Within r2SCAN, Fe2B7 [Pbam] (remark: the magnetic order is undecided) is found to have a largest local moment of 1.25 μB, a magnetization of 0.00 T, a modulus of the electron spin polarization P(E$_F$) of 0.00 % and an energy gain of the FM state over the most stable alternative spin configuration of -27 meV per magnetic atom.

Within r2SCAN, the iron aluminum silicide Fe$_5$Al$_4$Si [C2/m, monoclinic] is found to have a largest local moment of 2.00 μB, a magnetization of 0.00 T, a modulus of the electron spin polarization P(E$_F$) of 0.00 % and an energy gain of the FM state over the most stable alternative spin configuration of -187 meV per magnetic atom.

Tc2Ge [Pnma] was studied in r2SCAN, where its largest local moment equals 0.81 μB, its magnetization equals 0.00 T, its modulus of the electron spin polarization P(E$_F$) equals 0.00 % and its energy gain of the FM state over the most stable alternative spin configuration equals -13 meV per magnetic atom.

Within r2SCAN, the zinc cobalt iron oxide Zn$_3$CoFe$_8$O$_{16}$ [P$\bar{4}$m2, tetragonal] is found to have a largest local moment of 3.91 μB, a magnetization of 0.00 T and an energy gain of the FM state over the most stable alternative spin configuration of -65 meV per magnetic atom.

the Co-Ir compound CoIr [P$\bar{6}$m2, hexagonal] was studied in r2SCAN, where its largest local moment equals 2.16 μB, its magnetization equals 1.17 T, its modulus of the electron spin polarization P(E$_F$) equals 43 % and its energy gain of the FM state over the most stable alternative spin configuration equals 47 meV per magnetic atom.

the lanthanum indium telluride La$_2$InTe [P4/mmm, tetragonal] was studied in r2SCAN+rVV10, where its largest local moment equals 0.21 μB, its magnetization equals 0.00 T, its modulus of the electron spin polarization P(E$_F$) equals 0.00 % and its energy gain of the FM state over the most stable alternative spin configuration equals -5 meV per magnetic atom.

MnO2 [P-31m] was studied in r2SCAN+U, where its largest local moment equals 2.58 μB, its magnetization equals 0.00 T and its energy gain of the FM state over the most stable alternative spin configuration equals -29 meV per magnetic atom. Experiment gives MnO2 (P42/mnm) an ordered moment of 2.34 μB (for Mn).

Within r2SCAN, the magnesium technetium nitride Mg$_3$TcN$_4$ [Pmn2$_1$, orthorhombic] is found to have a largest local moment of 0.48 μB, a magnetization of 0.11 T, a modulus of the electron spin polarization P(E$_F$) of 100 % and an energy gain of the FM state over the most stable alternative spin configuration of 14 meV per magnetic atom.

Co$_3$Sb$_4$O$_6$F$_6$ [R3, rhombohedral] was studied in r2SCAN+U+rVV10, where its largest local moment equals 2.62 μB, its magnetization equals 0.00 T and its energy gain of the FM state over the most stable alternative spin configuration equals -32 meV per magnetic atom.

the Y-Co compound Y$_2$Co$_{17}$ [R$\bar{3}$m, rhombohedral] was studied in r2SCAN, where its largest local moment equals 1.97 μB, its magnetization equals 1.41 T, its modulus of the electron spin polarization P(E$_F$) equals 66 % and its energy gain of the FM state over the most stable alternative spin configuration equals 98 meV per magnetic atom. Experiment gives it a saturation magnetisation of 1.26 T (Th2Zn17 type).

the Zr-Co compound Zr$_6$Co$_{23}$ [Fm$\bar{3}$m, cubic] was studied in r2SCAN, where its largest local moment equals 2.15 μB, its magnetization equals 1.02 T, its modulus of the electron spin polarization P(E$_F$) equals 23 % and its energy gain of the FM state over the most stable alternative spin configuration equals 54 meV per magnetic atom.

the yttrium tin telluride Y$_{10}$Sn$_3$Te$_3$ [P$\bar{6}$2m, hexagonal] was studied in r2SCAN, where its largest local moment equals 0.30 μB, its magnetization equals 0.08 T, its modulus of the electron spin polarization P(E$_F$) equals 1 % and its energy gain of the FM state over the most stable alternative spin configuration equals 8 meV per magnetic atom.

Within r2SCAN, the lithium manganese chromium oxide Li$_2$MnCrO$_4$ [C2/m, monoclinic] is found to have a largest local moment of 3.25 μB, a magnetization of 0.00 T and an energy gain of the FM state over the most stable alternative spin configuration of -60 meV per magnetic atom.

Within r2SCAN+U, the barium yttrium iron oxide Ba$_6$Y$_2$Fe$_4$O$_{15}$ [P2/c, monoclinic] is found to have a largest local moment of 3.74 μB, a magnetization of 0.00 T and an energy gain of the FM state over the most stable alternative spin configuration of -59 meV per magnetic atom.

CaCoZr(PO4)3 [R3c] was studied in r2SCAN+U, where its largest local moment equals 3.08 μB, its magnetization equals 0.00 T and its energy gain of the FM state over the most stable alternative spin configuration equals -26 meV per magnetic atom.

Co$_{21}$Ge$_2$B$_6$ [Fm$\bar{3}$m, cubic] was studied in r2SCAN, where its largest local moment equals 2.09 μB, its magnetization equals 1.03 T, its modulus of the electron spin polarization P(E$_F$) equals 48 % and its energy gain of the FM state over the most stable alternative spin configuration equals 26 meV per magnetic atom. Experimentally, Co21Ge2B6 (Fm-3m) has a saturation moment per atom of 0.406 μB (tau (Cr23C6 type), per Co atom, extrapolated to 0 K and infinite field).

the iron cobalt germanide Fe$_3$Co$_4$Ge$_2$ [P$\bar{3}$m1, trigonal] was studied in r2SCAN, where its largest local moment equals 3.06 μB, its magnetization equals 1.62 T, its modulus of the electron spin polarization P(E$_F$) equals 41 % and its energy gain of the FM state over the most stable alternative spin configuration equals 103 meV per magnetic atom.

the manganese vanadium oxide Mn$_2$V$_3$O$_8$ [P31c, trigonal] was studied in r2SCAN+U (remark: the magnetic order is undecided), where its largest local moment equals 4.10 μB, its magnetization equals 1.05 T and its energy gain of the FM state over the most stable alternative spin configuration equals 0.0 meV per magnetic atom.

Within r2SCAN, Ca4MnO5 [I4/m] is found to have a largest local moment of 4.27 μB, a magnetization of 0.00 T and an energy gain of the FM state over the most stable alternative spin configuration of -18 meV per magnetic atom.

Within r2SCAN+U+rVV10, Fe$_7$Ge$_5$O$_{18}$ [P1, triclinic] (remark: the magnetic order is undecided) is found to have a largest local moment of 3.91 μB, a magnetization of 0.15 T and an energy gain of the FM state over the most stable alternative spin configuration of -53 meV per magnetic atom.

Within r2SCAN+U, CrMoF6 [R-3] is found to have a largest local moment of 2.38 μB, a magnetization of 0.00 T and an energy gain of the FM state over the most stable alternative spin configuration of -8 meV per magnetic atom.

Within PBEsol, Mn2Co3Si [P63/mmc] is found to have a largest local moment of 2.84 μB, a magnetization of 0.00 T, a modulus of the electron spin polarization P(E$_F$) of 0.00 % and an energy gain of the FM state over the most stable alternative spin configuration of -154 meV per magnetic atom.

Within r2SCAN, the neodymium iron phosphide Nd$_2$Fe$_{12}$P$_7$ [P$\bar{6}$, hexagonal] (remark: 4f moments left out; the magnetic order is undecided) is found to have a largest local moment of 2.88 μB, a magnetization of 0.00 T, a modulus of the electron spin polarization P(E$_F$) of 0.00 % and an energy gain of the FM state over the most stable alternative spin configuration of -31 meV per magnetic atom.

the V-Sn compound V$_3$Sn [Pm$\bar{3}$n, cubic] was studied in r2SCAN, where its largest local moment equals 1.51 μB, its magnetization equals 0.00 T, its modulus of the electron spin polarization P(E$_F$) equals 0.00 % and its energy gain of the FM state over the most stable alternative spin configuration equals -56 meV per magnetic atom.

Within r2SCAN+U, spinel zinc iron oxide is found to have a largest local moment of 4.01 μB, a magnetization of 0.00 T and an energy gain of the FM state over the most stable alternative spin configuration of -6 meV per magnetic atom. Experimentally, it has an ordered moment of 4 μB (spinel, for Fe, extrapolated to 0 K). Experimentally, ZnFe2O4 (spinel, Fd-3m) has a saturation magnetisation of 0.319 T (film, nanostructure, sputtered, annealed 200 C in air, nanocrystalline, cation-disordered, field in plane).

Within r2SCAN+rVV10, MnCo5Ga2 [I4/mmm] is found to have a largest local moment of 3.23 μB, a magnetization of 1.32 T, a modulus of the electron spin polarization P(E$_F$) of 43 % and an energy gain of the FM state over the most stable alternative spin configuration of 6 meV per magnetic atom.

Ca4S3 [I-43d] was studied in r2SCAN+rVV10, where its largest local moment equals 0.18 μB, its magnetization equals 0.15 T, its modulus of the electron spin polarization P(E$_F$) equals 100 % and its energy gain of the FM state over the most stable alternative spin configuration equals 32 meV per magnetic atom.

Within r2SCAN, α-Eu$_2$GeS$_4$ (remark: the magnetic order is undecided) is found to have a largest local moment of 6.84 μB, a magnetization of 0.95 T and an energy gain of the FM state over the most stable alternative spin configuration of 2 meV per magnetic atom.

the Sr-Ni compound Sr$_2$Ni [Pnma, orthorhombic] was studied in r2SCAN+rVV10 (remark: the magnetic order is undecided), where its largest local moment equals 0.37 μB, its magnetization equals 0.00 T, its modulus of the electron spin polarization P(E$_F$) equals 0.00 % and its energy gain of the FM state over the most stable alternative spin configuration equals -4 meV per magnetic atom.

Within r2SCAN, Fe4B [Pm-3m] is found to have a largest local moment of 3.27 μB, a magnetization of 2.16 T, a modulus of the electron spin polarization P(E$_F$) of 71 % and an energy gain of the FM state over the most stable alternative spin configuration of 84 meV per magnetic atom. Experimentally, Fe4B (amorphous) has a saturation magnetisation of 1.65 T (melt-spun, as-quenched glass).

RhNiTeO$_6$ [P4$_2$nm, tetragonal] was studied in r2SCAN, where its largest local moment equals 1.70 μB, its magnetization equals 0.37 T and its energy gain of the FM state over the most stable alternative spin configuration equals 4 meV per magnetic atom.

Within r2SCAN, Mn5Ga2Si [I4/mmm] (remark: the magnetic order is undecided) is found to have a largest local moment of 3.53 μB, a magnetization of 0.76 T, a modulus of the electron spin polarization P(E$_F$) of 20 % and an energy gain of the FM state over the most stable alternative spin configuration of -59 meV per magnetic atom.